First-principles data

crystal  symmetry  functional  result  lab value
BaMgGa  Pnma  r2SCAN  electrons per atom (filled shells, Ba 5p) 6.0; band centre from the Fermi level (filled shells, Ba 5p) -13.82 eV; electrons per atom (filled shells, Ga 4s) 1.7; band centre from the Fermi level (filled shells, Ga 4s) -5.74 eV; electrons per atom (filled shells, Ga 4p) 3.5; band centre from the Fermi level (filled shells, Ga 4p) -1.14 eV  -
Sr4PbO5  I4  r2SCAN  volume 17.3 Å³/atom  -
Sb₄S₅Cl₂  Pnma  r2SCAN+rVV10  volume 25.9 Å³/atom  volume = 25.54 Å³/atom (diffraction)
La₂O₂(O₂)  Amm2  r2SCAN  nearest neighbours (O–O) 1.49 Å; nearest neighbours (La–O) 2.37 Å  -
indium(II) selenide  Pnnm  r2SCAN+rVV10  hole mass (along a) 0.26 m_e; hole mass (along c) 0.36 m_e; hole mass (along b) 0.76 m_e  InSe (3-layer polytype, R3m): hole mass = 0.73 m_e (in the basal plane, photoluminescence of acceptor levels); InSe (γ, R3m): hole mass = 0.17 m_e (along c, photoluminescence)
ScAs3S6  P21/m  GW (G₀W₀@r2SCAN)  computed band gap 1.40 eV  -
RbNa₂HgF₈  P1̄  r2SCAN shifted to the HSE06 gap  refractive index at long wavelengths 1.67; electronic permittivity 2.78; refractive index at 589 nm 1.78; birefringence at long wavelengths 0.157; birefringence at 589 nm 0.224; onset of direct absorption at 1 per μm 2.69 eV  -
Sc₂CoCuC  P4/mmm  r2SCAN  field gradient Vzz (Sc) -7.61 ×10²¹ V/m²; field gradient's asymmetry (Sc) 0.27; quadrupole coupling size (Sc) 40.5 MHz; highest NQR line (Sc) 8.60 MHz; field gradient Vzz (Co) -8.55 ×10²¹ V/m²; field gradient's asymmetry (Co) 0.00  -
strontium orthogermanate  Fddd  r2SCAN  distance to the next valence band 0.00 eV  -
Ba₃CdRuO₆  R3̄c  r2SCAN  nearest neighbours (Ru–O) 2.03 Å; nearest neighbours (Cd–O) 2.37 Å; nearest neighbours (Ba–O) 2.69 Å  -
Ca₃Au₄Zn₂  C2/m  r2SCAN  states at the Fermi level 0.47 per eV per atom  -
Ru2Rh3  C2/m  r2SCAN  reflectance (450 nm) 78 %; reflectance (550 nm) 80 %; reflectance (633 nm) 80 %; reflectance (650 nm) 80 %  -
HgCrIrO₆  C2  r2SCAN  mean Bader basin volume (Hg) 17.9 Å³; mean Bader basin volume (Cr) 6.8 Å³; mean Bader basin volume (Ir) 10.9 Å³; mean Bader basin volume (O) 12.2 Å³  -
LiScIn₄S₈  R3m  r2SCAN  electrons per atom (filled shells, Sc 3d) 1.5; electrons per atom (filled shells, In 5s) 0.9; band centre from the valence band top (filled shells, In 5s) -5.76 eV; electrons per atom (filled shells, In 5p) 1.5; electrons per atom (filled shells, S 3p) 4.7; band centre from the valence band top (filled shells, S 3p) -1.82 eV  -
ZnNi2O4  I41/a  r2SCAN+U  shear modulus 69.2 GPa; Young's modulus 185 GPa; Poisson ratio 0.34; density 5.95 g/cm³; hydrostatic bulk modulus 190 GPa; universal anisotropy index 0.76  -
CaAgAs  P4/nmm  r2SCAN  volume 21.9 Å³/atom  CaAgAs (P-62m): volume = 21.32 Å³/atom (diffraction)